{"compound": "PbRa₂F₆", "space_group": "Imm2", "method": "hybrid DFT (HSE06)", "high-frequency dielectric constant ε∞": 2.44, "minimum optical vibrational frequency [cm^-1]": 61, "maximum vibrational wavenumber [cm^-1]": 332}
{"compound": "Li₂BC", "space_group": "R3m", "system": "wavelength: 633, thickness: 10", "method": "DFT (PBE)", "smallest eigenvalue of the plasma frequency tensor [eV]": 2.73, "energy width ΔE of the transparent range above the lowest plasmon resonance [eV]": 0.34, "spectral reflectance at 633 nm [%]": 66, "localised surface plasmon Q factor (−ε1/ε2) for 633 nm light": 2.80, "CIELAB lightness": 77, "a* (+ red, − green)": 4}
{"compound": "LiSiON", "space_group": "Pca21", "method": "r2SCAN+D4", "calculated minimum direct band gap [eV]": 6.38}
{"compound": "RbIO₃", "space_group": "R3m", "experiment": "RbIO3 (Pm-3m): volume 18.47 Å³/atom (diffraction)", "method": "r2SCAN+rVV10", "average volume per atom [Å3/atom]": 18.0}